DFT results

We ran r2SCAN meta-GGA on PtSiS in Pca21, orthorhombic and found that its average volume per atom is 16.3 Å³/atom.

We ran MACE-MPA-0 (machine-learned potential) on Hg4Mg6S2TeSe7 in Pm, monoclinic and found that its average volume per atom is 28.5 Å³/atom.

We ran PET-OMat-S (machine-learned potential) on ZrSb in Cmcm and found that its average volume per atom is 23.8 Å³/atom.

Experimentally, SrAg2Si2 (I4/mmm) has a volume of 20.11 Å³/atom (diffraction). We ran r2SCAN meta-GGA on SrAg2Si2 in Fmmm and found that its average volume per atom is 20.2 Å³/atom.